First-principles data

Task: estimate the r²SCAN+rVV10 result for the copper indium selenide CuInSe<sub>2</sub> (space group C2/c).
Answer: formation energy -0.46 eV/atom
Measurements on CuInSe2 (I-42d) find a formation enthalpy of -200 kJ/mol, or -0.52 eV/atom.

Task: estimate the r2SCAN result for Rb<sub>5</sub>Mn<sub>2</sub>O<sub>8</sub>(O<sub>2</sub>)<sub>2</sub> (space group C2/m) (remark: the magnetic order is undecided).
Answer: largest atomic moment 0.77 μB, magnetisation 0.17 T, size of the spin polarisation at Fermi level 6 % and lead of parallel spins over the best other order 4 meV per magnetic atom

Task: estimate the HSE06+D3 result for WO<sub>2</sub>(SO<sub>4</sub>) (space group P2<sub>1</sub>/c).
Answer: formation energy -1.61 eV/atom

Q: What does HSE06 give for GaAl3P4 (space group Pmn21)?
A: The theoretical least direct gap is 2.52 eV and the theoretical band gap with spin-orbit coupling is 2.30 eV.

Q: What does r²SCAN+rVV10 give for LiTa<sub>4</sub>C<sub>14</sub>S<sub>8</sub> (space group P3)?
A: The volume is 13.8 Å³/atom.

Task: estimate the r2SCAN result for the indium zirconium nitride InZr<sub>2</sub>N<sub>2</sub> (space group P4/nmm).
Answer: energy above competing phases 116 meV/atom and states at Fermi level 0.26 per eV per atom

Task: estimate the HSE06 result for KBaSrLaTi<sub>4</sub>O<sub>12</sub> (space group Amm2).
Answer: volume 12.1 Å³/atom

Task: estimate the r2SCAN result for the (01-12) surface of calcium zirconium nitride CaZr<sub>2</sub>N<sub>3</sub> (space group P-3m1).
Answer: surface energy 1.27 J/m2

Task: estimate the r2SCAN result for the hafnium rhodium boride HfRh<sub>3</sub>B (space group Pm-3m).
Answer: density 12.03 g/cm³, energy above competing phases 43 meV/atom, cohesive energy 6.59 eV/atom and states at Fermi level 0.02 per eV per atom

Task: estimate the r2SCAN result for Dy<sub>4</sub>OsIn intermetallic (space group F-43m).
Answer: mean energy of a set of vacancies 1.43 eV

Task: estimate the r²SCAN+rVV10 result for Ba<sub>2</sub>Mg<sub>4</sub>Ir<sub>3</sub> intermetallic (space group I4/mmm).
Answer: magnetic moment 0.00 μB/atom

Q: What does r2SCAN give for CuAu<sub>2</sub>Hg<sub>2</sub> intermetallic (space group I4/mmm)?
A: The theoretical band gap is 0.00 eV.

Q: What does r2SCAN give for the iron aluminum boride Fe<sub>2</sub>AlB<sub>2</sub> (space group P4/mbm)?
A: The volume is 8.9 Å³/atom.
In experiments on Fe2AlB2 (Cmmm), the volume is 9.28 Å³/atom (diffraction).

Q: What does the study of adsorption in HSE06+D4 (starting from r²SCAN+rVV10's structures) give for the (010) surface of PdSnIrSbS<sub>2</sub> (space group Pca2<sub>1</sub>) (slab: large)?
A: The adsorption energy of CO by HSE06+D4 is -1.85 eV.

Task: estimate the r2SCAN result for the (100) surface of RhPb<sub>2</sub> intermetallic (space group I4/mcm).
Answer: work function 3.87 eV

Q: What does HSE06 give for rock-salt SrTe (space group Fm-3m)?
A: The theoretical least direct gap is 3.26 eV and the theoretical band gap with spin-orbit coupling is 2.14 eV.
Experiment gives it a smallest direct gap of 3.6 eV (optical spectroscopy).